Calculated properties

Within rVV10, C10H4N2S2 [P21/c, #14] (+1% equibiaxial strain in (010)) is found to have a volume per atom of 12 A^3/atom. In the lab, unstrained C10H4N2S2 (P21/c) shows a volume of 12.86 Å³/atom (293 K, diffraction).

Mn4WIn3 [P4/mmm] was studied in PBEsol, where its volume per atom equals 15 A^3/atom.

Within r²SCAN, Mn2LaSr2O7 [I4mm, #107] (AFM stacking of FM (110) layers) is found to have a volume per atom of 12 A^3/atom.

Within PET-MAD-S 1.6 (machine-learned potential), ordered Sn0.5Ge1.5Pb3 [I-4m2, #119] is found to have a volume per atom of 35 A^3/atom.

Within r²SCAN, Be3Mg4S6Se [R3m, #160] is found to have a volume per atom of 19 A^3/atom.

Within HISS, SnNiRu2 [P4/mmm, #123] is found to have a volume per atom of 14 A^3/atom.

YLa5As6 [C2/m, #12] was studied in SevenNet-0 (machine-learned potential), where its volume per atom equals 29 A^3/atom.

Within r²SCAN, CoTaScSi2 [C2/m, #12] (+2% equibiaxial strain in (010)) is found to have a volume per atom of 15 A^3/atom.

Within PET-OMat-S (machine-learned potential), CuNa6S4 [P63mc, #186] is found to have a volume per atom of 21 A^3/atom.

Within PBEsol, Zn4Cd6SeSTe8 [P1] is found to have a volume per atom of 30 A^3/atom.

Ga3Al4P6N [R3m] was studied in PET-MAD-S 1.6 (machine-learned potential), where its volume per atom equals 19 A^3/atom.

Ti4O5 [I4/m, #87] (+1% equibiaxial strain in (001)) was studied in HSE06, where its volume per atom equals 10 A^3/atom.

Within r²SCAN, Cr4NiGaS8 [F-43m] is found to have a volume per atom of 17 A^3/atom.

Within HSE06, CaSrRb2AsP [Pm, #6] is found to have a volume per atom of 36 A^3/atom.

Within PBEsol, HgSrBaGe [P-43m, #215] is found to have a volume per atom of 31 A^3/atom.

Within PBEsol, GaY3Se4S2 [P1, #1] (+3.6% equibiaxial strain in (001)) is found to have a volume per atom of 25 A^3/atom.